Relaxed structures from a DFT study of interstitial Pt in Bi2Se3 (R-3m)

They can include metastable forms and reference structures, such as a clean host or a free molecule. Learned potentials proposed many of the starting structures, and made any amorphous part.

A periodic cell (Bi20PtSe30, charge +1, net moment 1 μB), relaxed in HSE06:
51
Lattice="-10.3616 3.5894 0 -4.1447 -4.7858 -9.76 -6.217 -5.9823 9.76" pbc="T T T"
Bi -8.294 -2.431 -7.872
Bi -12.427 -2.424 -7.849
Se -14.513 -3.596 -6.319
Se -10.361 -3.611 -6.316
Se -6.213 -3.597 -6.326
Se -12.454 -0.104 -6.291
Se -16.609 -4.828 -3.46
Se -12.465 -4.823 -3.475
Se -8.314 -4.837 -3.485
Se -14.612 -1.222 -3.504
Se -10.357 -1.231 -3.465
Se -6.275 -1.214 -3.451
Bi -6.297 -5.99 -1.992
Bi -12.46 -2.409 -1.971
Bi -18.671 -5.955 -1.873
Bi -14.531 -5.995 -1.944
Bi -10.393 -5.997 -1.925
Bi -4.28 -2.471 -1.931
Bi -8.326 -2.399 -1.935
Bi -10.281 1.173 -1.919
Se -10.481 -3.563 -0.091
Se -8.311 -0.055 -0.053
Se -16.585 -7.17 0.021
Se -12.427 -7.2 0.003
Se -8.309 -7.194 -0.009
Se -14.479 -3.63 0.05
Se -6.202 -3.631 -0.019
Se -4.156 -0.052 -0.025
Se -12.482 -0.02 -0.021
Se -10.371 3.557 -0.007
Bi -12.573 -4.703 1.781
Bi -14.427 -1.081 1.843
Bi -10.351 -8.409 1.908
Bi -8.43 -4.754 1.905
Bi -10.356 -1.179 1.899
Bi -6.212 -1.198 1.919
Bi -2.051 -1.176 1.908
Bi -16.608 -4.806 2.017
Se -14.505 -6.035 3.395
Se -12.436 -2.361 3.381
Se -8.324 -2.374 3.43
Se -4.135 -2.363 3.443
Se -10.336 -6.06 3.523
Se -15.958 -2.641 3.764
Pt -7.91 -6.334 4.032
Se -8.299 -7.19 6.324
Se -10.385 -3.613 6.307
Se -6.229 -3.613 6.317
Se -14.49 -3.632 6.351
Bi -12.4 -4.803 7.883
Bi -8.297 -4.741 7.853

A periodic cell (Bi20PtSe30), relaxed in HSE06 with forces of up to 0.16 eV/Å left:
51
Lattice="-10.3616 3.5894 0 -4.1447 -4.7858 -9.76 -6.217 -5.9823 9.76" pbc="T T T"
Se -14.505 -1.198 -9.745
Bi -12.372 -2.32 -7.829
Bi -8.292 -2.337 -7.827
Se -14.53 -3.614 -6.298
Se -6.2 -3.557 -6.33
Se -10.331 -3.446 -6.273
Se -12.437 0.103 -6.336
Pt -15.525 -3.324 -3.913
Se -14.379 -1.155 -3.566
Se -12.402 -4.804 -3.5
Se -8.338 -4.728 -3.416
Se -10.369 -1.177 -3.421
Se -6.231 -1.164 -3.423
Bi -14.561 -5.933 -2.075
Bi -12.474 -2.376 -1.953
Bi -18.681 -5.977 -1.944
Bi -10.391 -5.969 -1.947
Bi -8.323 -2.323 -1.902
Bi -10.403 1.207 -1.87
Bi -6.263 -5.81 -1.831
Bi -4.183 -2.277 -1.833
Se -12.477 -7.21 -0.078
Se -16.594 -7.166 0.017
Se -8.236 -7.16 -0.045
Se -14.52 -3.552 -0.019
Se -10.338 -3.581 -0.01
Se -12.463 -0.014 0.002
Se -8.296 0.029 0.048
Se -4.162 -0.037 -0.016
Se -6.226 -3.413 0.133
Bi -12.448 -4.801 1.801
Bi -10.379 -8.36 1.883
Bi -8.301 -4.78 1.932
Bi -16.57 -4.741 1.891
Bi -14.522 -1.201 1.907
Bi -10.356 -1.248 1.873
Bi -2.079 -1.191 1.933
Bi -6.222 -1.184 1.994
Se -12.441 -2.499 3.349
Se -14.476 -5.956 3.413
Se -10.388 -5.971 3.396
Se -6.218 -5.966 3.45
Se -8.321 -2.396 3.461
Se -4.127 -2.377 3.471
Se -12.518 -0.63 5.912
Se -14.559 -3.605 6.341
Se -10.356 -3.628 6.326
Se -6.229 -3.594 6.291
Se -8.324 -7.2 6.358
Bi -12.469 -4.753 7.85
Bi -8.287 -4.752 7.85

A periodic cell (Bi20PtSe30, charge +2, net moment 2 μB), relaxed in HSE06:
51
Lattice="-10.3616 3.5894 0 -4.1447 -4.7858 -9.76 -6.217 -5.9823 9.76" pbc="T T T"
Bi -12.465 -2.402 -7.857
Bi -8.328 -2.319 -7.847
Se -14.471 -3.602 -6.294
Se -10.363 -3.533 -6.327
Se -6.072 -3.469 -6.337
Se -12.578 0.123 -6.337
Pt -4.141 -2.374 -4.892
Se -8.309 -4.756 -3.485
Se -16.615 -4.747 -3.497
Se -12.439 -4.737 -3.476
Se -10.333 -1.234 -3.451
Se -14.474 -1.037 -3.465
Se -6.066 -1.281 -3.446
Bi -18.68 -5.965 -1.981
Bi -10.395 -5.959 -1.969
Bi -14.542 -5.917 -1.983
Bi -6.265 -5.928 -2.001
Bi -12.374 -2.365 -1.936
Bi -8.275 -2.422 -1.904
Bi -10.315 1.16 -1.936
Bi -4.13 -2.37 -1.649
Se -12.474 -7.162 -0.099
Se -8.236 -7.12 -0.085
Se -10.342 -3.553 -0.078
Se -16.551 -7.202 -0.017
Se -8.309 0.06 -0.006
Se -4.127 0.055 0.038
Se -14.519 -3.587 0.055
Se -6.263 -3.611 0.062
Se -12.386 0.021 0.074
Bi -10.368 -8.36 1.626
Bi -12.487 -4.775 1.912
Bi -16.585 -4.719 1.881
Bi -14.464 -1.179 1.946
Bi -8.234 -4.802 1.977
Bi -10.319 -1.223 1.96
Bi -6.179 -1.176 1.957
Bi -2.002 -1.213 1.951
Se -10.386 -6.104 3.442
Se -14.527 -5.906 3.428
Se -6.189 -5.974 3.46
Se -12.422 -2.405 3.453
Se -8.245 -2.393 3.473
Se -4.114 -2.348 3.46
Se -8.427 -7.263 6.314
Se -14.497 -3.607 6.305
Se -6.242 -3.596 6.279
Se -10.389 -3.539 6.27
Bi -12.394 -4.738 7.834
Bi -8.354 -4.734 7.785
Se -16.589 -2.41 9.699

A periodic cell (Bi20PtSe30, charge +4), relaxed in DD-RSH-CAM:
51
Lattice="-10.3616 3.5894 0 -4.1447 -4.7858 -9.76 -6.217 -5.9823 9.76" pbc="T T T"
Bi -8.38 -2.293 -7.858
Bi -12.504 -2.428 -7.846
Se -14.452 -3.64 -6.258
Se -10.375 -3.512 -6.309
Se -5.969 -3.396 -6.345
Se -12.641 0.192 -6.314
Pt -4.142 -2.374 -4.892
Se -16.632 -4.735 -3.557
Se -12.438 -4.726 -3.526
Se -8.34 -4.723 -3.527
Se -6.003 -1.354 -3.47
Se -10.292 -1.254 -3.47
Se -14.461 -0.915 -3.494
Bi -6.334 -5.918 -2.072
Bi -18.701 -5.958 -2.025
Bi -10.425 -5.984 -2.008
Bi -14.554 -5.885 -2.022
Bi -12.316 -2.375 -1.974
Bi -8.283 -2.453 -1.885
Bi -10.259 1.129 -1.926
Bi -4.137 -2.37 -1.543
Se -12.489 -7.175 -0.151
Se -10.37 -3.545 -0.157
Se -8.193 -7.085 -0.141
Se -16.524 -7.23 -0.031
Se -8.336 0.089 0.007
Se -14.491 -3.598 0.134
Se -6.311 -3.644 0.123
Se -12.37 0.035 0.127
Se -4.122 0.078 0.069
Bi -10.363 -8.357 1.519
Bi -16.577 -4.683 1.863
Bi -12.545 -4.766 1.951
Bi -10.302 -1.251 1.997
Bi -14.433 -1.161 1.986
Bi -6.159 -1.177 2.001
Bi -1.968 -1.246 1.968
Bi -8.164 -4.817 2.05
Se -14.571 -5.889 3.444
Se -10.405 -6.225 3.471
Se -6.158 -6.005 3.508
Se -12.417 -2.413 3.501
Se -8.223 -2.406 3.529
Se -4.096 -2.324 3.512
Se -6.261 -3.623 6.224
Se -10.41 -3.499 6.236
Se -8.529 -7.34 6.324
Se -14.484 -3.622 6.289
Bi -12.356 -4.716 7.824
Bi -8.389 -4.698 7.77
Se -16.592 -2.434 9.665

A periodic cell (Bi20PtSe30, charge +3, net moment 1 μB), relaxed in DD-RSH-CAM:
51
Lattice="-10.3616 3.5894 0 -4.1447 -4.7858 -9.76 -6.217 -5.9823 9.76" pbc="T T T"
Bi -12.465 -2.405 -7.859
Bi -8.363 -2.296 -7.851
Se -12.546 0.111 -6.378
Se -14.455 -3.62 -6.268
Se -10.364 -3.526 -6.306
Se -5.993 -3.413 -6.328
Pt -4.142 -2.374 -4.892
Se -16.631 -4.74 -3.54
Se -12.445 -4.727 -3.509
Se -8.33 -4.744 -3.537
Se -10.299 -1.245 -3.463
Se -14.467 -0.92 -3.508
Se -6.098 -1.269 -3.405
Bi -6.325 -5.906 -2.069
Bi -18.695 -5.963 -2.007
Bi -10.41 -5.965 -1.994
Bi -14.551 -5.898 -2.009
Bi -12.325 -2.378 -1.934
Bi -8.279 -2.425 -1.89
Bi -10.281 1.138 -1.932
Bi -4.151 -2.354 -1.589
Se -12.474 -7.177 -0.13
Se -8.201 -7.085 -0.133
Se -10.41 -3.55 -0.107
Se -16.535 -7.192 0.009
Se -8.326 0.051 -0.032
Se -14.451 -3.59 0.085
Se -6.298 -3.646 0.111
Se -12.386 0.036 0.107
Se -4.128 0.076 0.061
Bi -10.348 -8.376 1.566
Bi -12.535 -4.763 1.911
Bi -16.582 -4.717 1.867
Bi -8.173 -4.823 2.045
Bi -14.448 -1.173 1.971
Bi -10.311 -1.243 1.985
Bi -6.163 -1.179 1.984
Bi -1.966 -1.232 1.964
Se -14.561 -5.895 3.439
Se -10.393 -6.222 3.485
Se -6.167 -5.987 3.513
Se -12.417 -2.415 3.487
Se -8.228 -2.399 3.516
Se -4.099 -2.333 3.492
Se -6.256 -3.611 6.247
Se -10.405 -3.52 6.242
Se -8.507 -7.319 6.305
Se -14.497 -3.615 6.284
Bi -12.393 -4.734 7.836
Bi -8.39 -4.714 7.773
Se -16.588 -2.431 9.676

A periodic cell (Bi20PtSe30, charge +2), relaxed in DD-RSH-CAM:
51
Lattice="-10.3616 3.5894 0 -4.1447 -4.7858 -9.76 -6.217 -5.9823 9.76" pbc="T T T"
Bi -12.401 -2.434 -7.886
Bi -8.329 -2.319 -7.825
Se -12.399 -0.029 -6.445
Se -14.453 -3.624 -6.271
Se -10.338 -3.566 -6.289
Se -5.98 -3.443 -6.276
Pt -4.142 -2.393 -4.884
Se -16.617 -4.77 -3.516
Se -8.319 -4.783 -3.541
Se -12.441 -4.748 -3.491
Se -10.31 -1.257 -3.471
Se -14.479 -0.939 -3.532
Se -6.245 -1.169 -3.322
Bi -6.314 -5.911 -2.062
Bi -18.692 -5.976 -1.985
Bi -10.385 -5.977 -1.971
Bi -14.533 -5.928 -1.988
Bi -12.334 -2.396 -1.902
Bi -8.303 -2.4 -1.874
Bi -10.315 1.12 -1.942
Bi -4.193 -2.348 -1.662
Se -12.445 -7.217 -0.097
Se -8.203 -7.097 -0.118
Se -10.463 -3.583 -0.056
Se -8.343 0 -0.069
Se -10.364 3.526 -0.064
Se -14.397 -3.597 0.049
Se -16.517 -7.179 0.061
Se -6.295 -3.672 0.111
Se -12.415 0.037 0.089
Se -4.135 0.063 0.056
Bi -10.304 -8.421 1.655
Bi -16.56 -4.779 1.867
Bi -12.524 -4.784 1.895
Bi -10.329 -1.253 1.98
Bi -1.958 -1.251 1.966
Bi -14.472 -1.202 1.964
Bi -6.166 -1.202 1.977
Bi -8.185 -4.861 2.053
Se -10.381 -6.241 3.525
Se -6.178 -5.985 3.533
Se -14.551 -5.923 3.461
Se -12.42 -2.433 3.485
Se -8.242 -2.411 3.506
Se -4.109 -2.359 3.485
Se -8.518 -7.328 6.268
Se -14.523 -3.613 6.284
Se -10.406 -3.555 6.263
Se -6.247 -3.625 6.269
Bi -8.399 -4.734 7.786
Bi -12.457 -4.745 7.879

A periodic cell (Bi20PtSe30, charge +1, net moment 1 μB), relaxed in DD-RSH-CAM with forces of up to 0.11 eV/Å left:
51
Lattice="-10.3616 3.5894 0 -4.1447 -4.7858 -9.76 -6.217 -5.9823 9.76" pbc="T T T"
Bi -8.301 -2.424 -7.864
Bi -12.423 -2.417 -7.845
Se -14.507 -3.597 -6.311
Se -10.366 -3.61 -6.305
Se -6.215 -3.594 -6.322
Se -12.457 -0.097 -6.281
Se -16.614 -4.829 -3.471
Se -12.47 -4.823 -3.482
Se -8.313 -4.836 -3.499
Se -14.609 -1.223 -3.516
Se -10.362 -1.232 -3.472
Se -6.266 -1.216 -3.453
Bi -6.295 -5.995 -1.995
Bi -12.465 -2.405 -1.976
Bi -18.667 -5.959 -1.875
Bi -14.539 -5.993 -1.948
Bi -10.39 -5.994 -1.933
Bi -4.265 -2.468 -1.933
Bi -8.326 -2.403 -1.942
Bi -10.285 1.167 -1.912
Se -10.475 -3.563 -0.094
Se -16.585 -7.166 0.021
Se -12.431 -7.198 0.001
Se -8.307 -7.189 -0.008
Se -14.484 -3.628 0.046
Se -6.206 -3.632 -0.019
Se -8.304 -0.06 -0.041
Se -4.156 -0.05 -0.021
Se -12.476 -0.021 -0.023
Se -10.371 3.56 -0.004
Bi -12.559 -4.712 1.788
Bi -14.44 -1.092 1.848
Bi -10.352 -8.407 1.91
Bi -8.432 -4.746 1.898
Bi -10.365 -1.183 1.904
Bi -6.207 -1.201 1.931
Bi -2.051 -1.183 1.915
Bi -16.61 -4.8 2.02
Se -14.5 -6.025 3.4
Se -12.441 -2.364 3.385
Se -8.325 -2.373 3.434
Se -10.351 -6.054 3.522
Se -4.132 -2.368 3.454
Se -15.952 -2.634 3.776
Pt -7.914 -6.341 4.016
Se -8.288 -7.197 6.322
Se -14.494 -3.629 6.341
Se -10.382 -3.616 6.302
Se -6.226 -3.616 6.314
Bi -12.403 -4.8 7.876
Bi -8.295 -4.745 7.851

A periodic cell (Bi20PtSe30), relaxed in DD-RSH-CAM:
51
Lattice="-10.3616 3.5894 0 -4.1447 -4.7858 -9.76 -6.217 -5.9823 9.76" pbc="T T T"
Se -14.504 -1.197 -9.746
Bi -12.371 -2.32 -7.829
Bi -8.292 -2.34 -7.822
Se -14.524 -3.612 -6.302
Se -6.2 -3.557 -6.314
Se -10.333 -3.444 -6.256
Se -12.438 0.102 -6.318
Pt -15.524 -3.324 -3.921
Se -14.384 -1.151 -3.57
Se -12.402 -4.807 -3.512
Se -8.337 -4.732 -3.431
Se -10.369 -1.177 -3.438
Se -6.229 -1.166 -3.438
Bi -14.56 -5.938 -2.078
Bi -10.39 -5.972 -1.95
Bi -12.471 -2.374 -1.956
Bi -18.683 -5.978 -1.946
Bi -8.322 -2.324 -1.908
Bi -10.405 1.206 -1.875
Bi -6.267 -5.808 -1.83
Bi -4.182 -2.281 -1.838
Se -12.477 -7.212 -0.077
Se -16.591 -7.165 0.015
Se -8.241 -7.159 -0.041
Se -14.522 -3.551 -0.021
Se -10.338 -3.584 -0.012
Se -12.463 -0.014 0.002
Se -8.294 0.028 0.045
Se -4.163 -0.032 -0.017
Se -6.227 -3.415 0.134
Bi -12.448 -4.801 1.805
Bi -10.379 -8.361 1.889
Bi -8.301 -4.779 1.939
Bi -16.572 -4.742 1.897
Bi -14.521 -1.2 1.912
Bi -10.355 -1.248 1.873
Bi -2.079 -1.189 1.932
Bi -6.221 -1.179 2
Se -14.476 -5.955 3.427
Se -10.39 -5.97 3.411
Se -12.441 -2.498 3.366
Se -6.218 -5.964 3.466
Se -8.32 -2.392 3.475
Se -4.124 -2.376 3.487
Se -12.523 -0.626 5.908
Se -8.325 -7.201 6.343
Se -14.562 -3.607 6.326
Se -10.353 -3.632 6.309
Se -6.229 -3.596 6.276
Bi -12.468 -4.753 7.844
Bi -8.286 -4.754 7.845

A periodic cell (Bi20PtSe30, charge +2, net moment 2 μB), relaxed in DD-RSH-CAM:
51
Lattice="-10.3616 3.5894 0 -4.1447 -4.7858 -9.76 -6.217 -5.9823 9.76" pbc="T T T"
Bi -12.464 -2.405 -7.856
Bi -8.331 -2.318 -7.846
Se -14.471 -3.6 -6.28
Se -10.363 -3.533 -6.311
Se -6.078 -3.471 -6.341
Se -12.573 0.121 -6.341
Pt -4.141 -2.374 -4.892
Se -8.31 -4.756 -3.498
Se -16.614 -4.749 -3.513
Se -12.439 -4.739 -3.491
Se -10.334 -1.234 -3.463
Se -14.474 -1.044 -3.463
Se -6.07 -1.28 -3.442
Bi -18.68 -5.965 -1.986
Bi -10.395 -5.961 -1.974
Bi -14.542 -5.917 -1.988
Bi -6.267 -5.93 -2.004
Bi -12.373 -2.368 -1.938
Bi -8.278 -2.422 -1.905
Bi -10.312 1.16 -1.937
Bi -4.129 -2.371 -1.642
Se -12.477 -7.158 -0.099
Se -8.236 -7.12 -0.085
Se -10.343 -3.556 -0.077
Se -16.554 -7.197 -0.018
Se -8.306 0.056 -0.005
Se -4.128 0.057 0.039
Se -14.518 -3.584 0.054
Se -6.263 -3.611 0.062
Se -12.384 0.016 0.075
Bi -10.369 -8.359 1.619
Bi -12.487 -4.773 1.914
Bi -16.582 -4.72 1.882
Bi -8.232 -4.8 1.98
Bi -14.464 -1.178 1.951
Bi -10.319 -1.223 1.965
Bi -6.179 -1.176 1.963
Bi -2.004 -1.215 1.952
Se -10.385 -6.097 3.44
Se -14.526 -5.907 3.441
Se -6.187 -5.974 3.473
Se -12.422 -2.402 3.468
Se -8.245 -2.391 3.489
Se -4.114 -2.346 3.477
Se -8.421 -7.261 6.318
Se -14.498 -3.607 6.289
Se -6.242 -3.598 6.262
Se -10.389 -3.541 6.256
Bi -12.396 -4.736 7.833
Bi -8.352 -4.731 7.784
Se -16.588 -2.412 9.698

A periodic cell (Bi20PtSe30), relaxed in HSE06:
51
Lattice="-10.3616 3.5894 0 -4.1447 -4.7858 -9.76 -6.217 -5.9823 9.76" pbc="T T T"
Bi -8.278 -2.396 -7.869
Bi -12.419 -2.388 -7.826
Se -14.493 -3.581 -6.309
Se -10.349 -3.582 -6.297
Se -6.216 -3.59 -6.327
Se -12.441 -0.056 -6.264
Se -12.461 -4.802 -3.468
Se -8.318 -4.79 -3.462
Se -14.643 -1.156 -3.504
Se -10.344 -1.199 -3.46
Se -16.591 -4.795 -3.437
Se -6.278 -1.173 -3.426
Bi -6.286 -5.951 -1.954
Bi -12.46 -2.37 -1.957
Bi -14.521 -5.965 -1.924
Bi -10.391 -5.975 -1.927
Bi -18.653 -5.944 -1.861
Bi -8.318 -2.36 -1.928
Bi -4.221 -2.42 -1.937
Bi -10.324 1.191 -1.873
Se -10.537 -3.513 -0.129
Se -12.419 -7.176 0.02
Se -16.57 -7.135 0.049
Se -8.319 -7.147 -0.006
Se -14.492 -3.577 0.034
Se -6.198 -3.615 0.013
Se -12.461 0.006 -0.045
Se -8.301 -0.011 -0.022
Se -4.1 -0.026 0.02
Se -10.365 3.582 0.012
Bi -12.534 -4.691 1.802
Bi -8.418 -4.694 1.823
Bi -6.206 -1.17 1.942
Bi -2.069 -1.177 1.904
Bi -14.495 -1.131 1.931
Bi -10.367 -1.144 1.905
Bi -10.355 -8.35 1.957
Bi -16.608 -4.713 2.054
Se -14.501 -5.994 3.403
Se -12.419 -2.354 3.413
Se -8.306 -2.332 3.421
Se -10.465 -6.039 3.547
Se -4.15 -2.345 3.467
Se -16.007 -2.594 3.819
Pt -8.023 -6.221 3.897
Se -8.274 -7.16 6.311
Se -10.385 -3.583 6.328
Se -6.22 -3.6 6.325
Se -14.421 -3.614 6.424
Bi -12.407 -4.766 7.926
Bi -8.3 -4.748 7.857

A periodic cell (Bi20PtSe30, charge +2), relaxed in DD-RSH-CAM:
51
Lattice="-10.3616 3.5894 0 -4.1447 -4.7858 -9.76 -6.217 -5.9823 9.76" pbc="T T T"
Se -4.129 -4.751 -9.673
Bi -12.41 -2.457 -7.787
Bi -8.242 -2.4 -7.775
Se -14.489 -3.626 -6.268
Se -6.185 -3.564 -6.274
Se -12.388 -0.04 -6.27
Se -10.323 -3.606 -6.25
Se -16.596 -4.803 -3.476
Se -8.318 -4.816 -3.493
Se -12.477 -4.75 -3.498
Se -14.54 -1.184 -3.517
Se -10.372 -1.161 -3.496
Se -6.247 -1.203 -3.534
Bi -6.259 -5.979 -1.992
Bi -10.479 -5.934 -1.986
Bi -8.32 -2.387 -1.967
Bi -12.454 -2.334 -1.979
Bi -4.247 -2.338 -2.04
Bi -18.593 -6.059 -1.926
Bi -14.527 -5.948 -1.876
Bi -10.263 1.197 -1.91
Se -8.29 -7.256 -0.065
Se -16.635 -7.178 -0.072
Se -10.373 -3.628 -0.094
Se -6.136 -3.507 -0.12
Se -8.383 0.002 -0.055
Se -12.336 -0.006 0.049
Se -12.428 -7.106 0.059
Se -14.445 -3.593 0.066
Se -4.22 -0.086 0.113
Bi -8.232 -4.835 1.665
Bi -16.553 -4.824 1.87
Bi -12.488 -4.715 1.921
Bi -14.482 -1.182 1.876
Bi -10.455 -1.201 1.902
Bi -10.242 -8.429 1.977
Bi -6.11 -1.256 2.033
Bi -2.036 -1.206 1.962
Se -6.18 -6.01 3.32
Se -14.485 -5.969 3.471
Se -10.132 -5.84 3.487
Se -8.317 -2.647 3.522
Se -4.109 -2.39 3.526
Se -12.484 -2.341 3.464
Pt -8.287 -4.787 4.877
Se -8.257 -6.926 6.233
Se -6.441 -3.736 6.266
Se -14.452 -3.646 6.288
Se -10.394 -3.566 6.434
Bi -12.453 -4.804 7.877
Bi -8.34 -4.74 8.09

A periodic cell (Bi20PtSe30), relaxed in r2SCAN+rVV10:
51
Lattice="-10.3616 3.5894 0 -4.1447 -4.7858 -9.76 -6.217 -5.9823 9.76" pbc="T T T"
Se -4.146 -4.787 -9.744
Bi -8.285 -2.388 -7.855
Bi -12.42 -2.391 -7.814
Se -14.494 -3.583 -6.274
Se -10.349 -3.575 -6.259
Se -6.219 -3.586 -6.294
Se -12.451 -0.06 -6.23
Se -16.592 -4.8 -3.481
Se -12.465 -4.8 -3.501
Se -8.318 -4.786 -3.499
Se -14.63 -1.158 -3.537
Se -10.35 -1.194 -3.495
Se -6.27 -1.173 -3.457
Bi -6.285 -5.963 -1.966
Bi -12.473 -2.366 -1.977
Bi -14.524 -5.965 -1.936
Bi -10.389 -5.97 -1.944
Bi -18.653 -5.948 -1.879
Bi -8.319 -2.364 -1.939
Bi -4.21 -2.412 -1.943
Bi -10.322 1.185 -1.879
Se -10.533 -3.515 -0.129
Se -12.42 -7.176 0.016
Se -8.321 -7.145 -0.015
Se -14.507 -3.576 0.028
Se -6.199 -3.614 0.014
Se -12.455 0.005 -0.042
Se -8.294 -0.018 -0.013
Se -4.098 -0.031 0.025
Se -16.573 -7.126 0.053
Bi -12.523 -4.699 1.822
Bi -8.416 -4.672 1.809
Bi -10.369 -1.15 1.922
Bi -2.07 -1.182 1.924
Bi -14.491 -1.129 1.928
Bi -10.358 -8.351 1.965
Bi -6.204 -1.169 1.96
Bi -16.628 -4.701 2.064
Se -14.503 -5.991 3.436
Se -12.42 -2.36 3.451
Se -4.147 -2.351 3.504
Se -8.303 -2.334 3.462
Se -10.49 -6.036 3.581
Se -16.01 -2.57 3.841
Pt -8.028 -6.223 3.875
Se -8.273 -7.17 6.296
Se -10.381 -3.588 6.292
Se -6.224 -3.601 6.291
Se -14.412 -3.627 6.397
Bi -12.396 -4.773 7.922
Bi -8.299 -4.747 7.85

A periodic cell (Bi20PtSe30, charge +1, atomic moments summing to 0.7 μB), relaxed in r2SCAN+rVV10:
51
Lattice="-10.3616 3.5894 0 -4.1447 -4.7858 -9.76 -6.217 -5.9823 9.76" pbc="T T T"
Bi -8.273 -2.416 -7.877
Bi -12.404 -2.381 -7.804
Se -14.473 -3.553 -6.255
Se -6.209 -3.563 -6.288
Se -10.327 -3.544 -6.264
Se -12.416 0.029 -6.275
Se -6.851 -0.977 -3.792
Se -16.572 -4.766 -3.478
Se -12.428 -4.775 -3.47
Se -8.299 -4.81 -3.475
Se -14.473 -1.223 -3.461
Se -10.362 -1.221 -3.411
Bi -18.637 -5.952 -1.904
Bi -14.513 -5.954 -1.921
Bi -10.38 -5.996 -1.923
Bi -6.224 -5.979 -1.939
Bi -12.434 -2.405 -1.909
Bi -4.002 -2.437 -1.904
Bi -8.36 -2.502 -1.85
Bi -10.239 1.124 -1.793
Se -10.365 -10.747 -0.002
Se -16.57 -7.197 -0.023
Se -12.422 -7.147 0.006
Se -8.283 -7.126 0.02
Se -10.325 -3.575 0.028
Se -14.494 -3.527 0.043
Se -6.225 -3.543 0.017
Se -8.303 0.039 -0.046
Se -4.127 0.01 0.013
Se -12.316 -0.03 0.102
Bi -10.358 -8.417 1.916
Bi -16.623 -4.767 1.884
Bi -12.512 -4.752 1.917
Bi -8.17 -4.704 1.937
Bi -14.469 -1.185 1.95
Bi -2.046 -1.185 1.94
Bi -10.328 -1.186 1.986
Bi -6.141 -1.182 2.004
Se -10.355 -5.957 3.444
Se -14.534 -5.933 3.427
Se -6.171 -5.964 3.475
Se -12.433 -2.36 3.497
Se -8.187 -2.367 3.541
Se -4.12 -2.346 3.521
Pt -10.743 -6.822 5.746
Se -8.291 -7.105 6.22
Se -6.218 -3.586 6.302
Se -14.512 -3.548 6.338
Se -10.329 -3.483 6.256
Bi -12.384 -4.782 7.726
Bi -8.299 -4.752 7.847

A periodic cell (Bi20PtSe30, charge +1, atomic moments summing to 0.7 μB), relaxed in r2SCAN+rVV10:
51
Lattice="-10.3616 3.5894 0 -4.1447 -4.7858 -9.76 -6.217 -5.9823 9.76" pbc="T T T"
Se -14.468 -1.207 -9.741
Bi -12.292 -2.313 -7.832
Bi -8.249 -2.346 -7.779
Se -14.484 -3.587 -6.307
Se -6.169 -3.587 -6.276
Se -12.4 0.078 -6.277
Se -10.302 -3.504 -6.229
Pt -15.487 -3.452 -4.013
Se -12.347 -4.813 -3.508
Se -8.287 -4.745 -3.459
Se -14.417 -1.233 -3.549
Se -10.354 -1.2 -3.469
Se -6.198 -1.169 -3.461
Bi -14.478 -5.965 -2.056
Bi -10.334 -5.979 -1.937
Bi -6.21 -5.841 -1.865
Bi -12.421 -2.406 -1.915
Bi -8.286 -2.339 -1.919
Bi -10.389 1.164 -1.899
Bi -18.752 -6.025 -1.846
Bi -4.152 -2.268 -1.829
Se -16.559 -7.176 0.028
Se -12.443 -7.18 -0.044
Se -8.213 -7.198 -0.02
Se -14.485 -3.586 0
Se -10.313 -3.593 0.02
Se -12.431 -0.026 0.013
Se -8.27 0.026 0.04
Se -4.143 -0.042 -0.02
Se -6.193 -3.469 0.105
Bi -10.331 -8.374 1.909
Bi -12.423 -4.828 1.885
Bi -16.533 -4.744 1.938
Bi -10.347 -1.26 1.895
Bi -14.497 -1.194 1.914
Bi -2.106 -1.206 1.949
Bi -8.27 -4.794 1.971
Bi -6.224 -1.186 1.989
Se -12.397 -2.45 3.439
Se -14.457 -5.973 3.502
Se -10.349 -5.984 3.475
Se -6.176 -5.971 3.508
Se -8.291 -2.404 3.506
Se -4.131 -2.378 3.507
Se -12.533 -0.679 5.96
Se -8.296 -7.194 6.308
Se -14.561 -3.619 6.314
Se -10.326 -3.644 6.285
Se -6.2 -3.608 6.29
Bi -12.471 -4.752 7.84
Bi -8.281 -4.77 7.833
